{"formula": "C6I6", "sg": "P21/c", "xc": "MACE-MPA-0+D3(BJ) (machine-learned potential)", "V/N [A^3/atom]": 24.9, "experiment": "volume 25.07 Å³/atom (100 K, diffraction)"}
{"formula": "BaTaNO2", "sg": "Imma", "xc": "SevenNet-0 (machine-learned potential)", "V/N [A^3/atom]": 14.2}